formula, space group, system, theory, remark, result, experimental value
3R-niobium diselenide, -, "ultrathin sheet, 3-layer slab", PBE+D3(BJ), doubtful: the result may have an error that comes from the set-up or the analysis, WF 5.58 eV, NbSe2 (P63/mmc): work function 5.9 eV
SnTi2SiO8, "I-4m2, No. 119", -, SevenNet-0+D3(BJ) (machine-learned potential), -, mean atomic volume 10.9 Å³ per atom, -
TaSi3Ge4, P-43m, "Al substituting for Si, 8.33% Al", GGA-PBE, doubtful, D(E) averaged from about 0.4 eV below to about 0.4 eV above EF 0.313 states/eV per atom, -
PtCu3, Pm-3m, "(111) surface, 10.8 Å film", PET-OMAD-S (machine-learned potential), -, surface formation energy 1.63 J m⁻², -
scheelite zirconium germanate (001), -, 7.9 Å thick film, vdW-DF-cx, -, electron affinity (EA) 3.51 eV, -
Ni4Mn (110), "I4/mmm, No. 139", 3.4 Å thick film, MEAM (force field), -, surface formation energy 1.87 J m⁻², -
AlGa4P5, "I-4m2, No. 119", -, PET-MAD-S 1.6 (machine-learned potential), -, bulk modulus B 78 GPa, -
Sb4S3Se3, Pm, -, LDA, -, effective mass of electrons 0.43 mₑ, -
HfScSi, "P63/mmc, No. 194", "neutral hafnium vacancy (VHf), 36-atom simulation cell", LDA, -, D(E) averaged from about 0.4 eV below to about 0.4 eV above EF 0.860 states/eV per atom, -
Zr2HfCN2 (110), "I4mm, No. 107", 4.6 Å thick film, LDA, -, D(E) averaged from about 0.2 eV below to about 0.2 eV above EF 0.360 states/eV per atom, -
Na, P63/mmc, "(0001) surface, 9.3 Å film", r²SCAN+D3(BJ), -, D(E) averaged from about 0.2 eV below to about 0.2 eV above EF 0.475 states/eV per atom, -
Si5C, "P3m1, No. 156", "boron on the carbon site (BC), 1/4 substitution", vdW-DF, -, D(E) averaged from about 0.4 eV below to about 0.4 eV above EF 0.110 states/eV per atom, -
Sn2SiGeO8, P1, -, MACE-MPA-0 (machine-learned potential), -, polycrystalline shear modulus in the Voigt-Reuss-Hill approximation 16.10 GPa; Young's modulus (Voigt–Reuss–Hill average) 37.05 GPa; maximum phonon frequency at Γ (simulation cell) 957.1 1/cm; VRH Poisson's ratio 0.150; longitudinal sound speed in the polycrystalline material 3.364 km s⁻¹; polycrystalline shear wave velocity 2.158 km s⁻¹, -
FeCo (100), "Cmmm, No. 65", 8.3 Å thick film, LDA (VWN), -, D(E) averaged from about 0.2 eV below to about 0.2 eV above EF 1.099 states/eV per atom; spin polarization ratio near the Fermi energy -68.50 %; maximum atom-resolved spin moment 2.808 Bohr magnetons, -
Sn5Ge3, P-43m, -, GFN1-xTB (tight binding), -, mean atomic volume 29.6 Å³ per atom, -
Ga3Ru, "P42/mnm, No. 136", "neutral gallium vacancy (VGa) (3-fold site), 32-atom simulation cell", LDA, -, calculated E_LUMO − E_HOMO 0.000 eV, -
NiRuSi4, "P4/mmm, No. 123", -, PET-OMat-S (machine-learned potential), -, mean atomic volume 14.3 Å³ per atom, -
SnGe6C, "P3m1, No. 156", "antimony on the tin site (SbSn), 1/4 substitution", GFN1-xTB (tight binding), -, D(E) averaged from about 0.4 eV below to about 0.4 eV above EF 0.169 states/eV per atom, -
Zn5CdS4Te2, "Cm, No. 8", -, GLLB-SC, -, effective mass of electrons 0.16 mₑ, -
Al4CuPt (100), "I422, No. 97", 12.1 Å thick film, PET-OMAD-S (machine-learned potential), -, surface formation energy 1.48 J m⁻², -
Ni6Fe (100), "C2/m, No. 12", 8.2 Å thick film, EAM (force field), -, surface formation energy 1.94 J m⁻², -
barium aluminum tantalate, "Fm-3m, No. 225", -, MACE-MPA-0 (machine-learned potential), -, mean atomic volume 13.0 Å³ per atom, -
Bi2MnS2Te2, "R3m, No. 160", -, rev-vdW-DF2, -, maximum atom-resolved spin moment 4.210 Bohr magnetons, -
Zn3Hg3Se3TeS2, "P31m, No. 157", -, LDA, doubtful: it includes the strain energy of another functional's geometry, ΔE_mix vs. P3m1 HgZnSeTe and P3m1 HgZnSeS -7.283 meV/atom, -